Calculated properties

rhombohedral Ti4TaNb3Ru8 (R-3m, no. 166), W-on-Ti substitution (site 1 of 2), 8.33% W by DFT (PBEsol) → electronic DOS in a window of about ±0.4 eV centered on the Fermi energy 0.757 states/eV per atom
hexagonal TiNb3S6 (P6322, no. 182), P-on-S substitution, 1 in 24 by r2SCAN meta-GGA → electronic DOS in a window of about ±0.4 eV centered on the Fermi energy 0.242 states/eV per atom, spin polarization ratio near the Fermi energy 45.15 %, total spin moment m_s of the cell 3.059 μ_B, maximum local spin moment 0.841 μ_B
tetragonal TaRuPd2 (P4/mmm, no. 123), Mn-on-Ru substitution, 1 in 8 by DFT (PBEsol) → electronic DOS in a window of about ±0.4 eV centered on the Fermi energy 0.611 states/eV per atom, spin polarization ratio near the Fermi energy -8.63 %, total spin moment m_s of the cell 3.53 μ_B, maximum local spin moment 2.993 μ_B
LaPd4Ag2 (I4/mmm), neutral La vacancy, 28-atom cell by r2SCAN meta-GGA (remark: doubtful: the average over energy may be far from the value at the Fermi level itself, and can even change the other way) → electronic DOS in a window of about ±0.4 eV centered on the Fermi energy 0.419 states/eV per atom
rhombohedral Sc2AsSe (R-3m, no. 166) by HSE06 hybrid DFT → electronic DOS in a window of about ±0.4 eV centered on the Fermi energy 0.333 states/eV per atom
orthorhombic Fe5Pt6Ni (Cmmm, no. 65), neutral missing Fe atom (site 1 of 3), 36-atom cell by HSE06 hybrid DFT → electronic DOS in a window of about ±0.4 eV centered on the Fermi energy 0.291 states/eV per atom, spin polarization ratio near the Fermi energy -30.53 %, total spin moment m_s of the cell 58.49 μ_B, maximum local spin moment 3.709 μ_B
orthorhombic Cu2GeS2Se (Imm2, no. 44), Zn-on-Cu substitution, 1 in 10 by DFT (PBEsol) → electronic DOS in a window of about ±0.4 eV centered on the Fermi energy 0.127 states/eV per atom
tetragonal Co2B (I4/mcm, no. 140) by OFR2 → electronic DOS in a window of about ±0.4 eV centered on the Fermi energy 0.932 states/eV per atom, spin polarization ratio near the Fermi energy -50.75 %, maximum local spin moment 1.110 μ_B; vs measured: ordered moment = 0.81 μB (single crystal, for Co, magnetometry)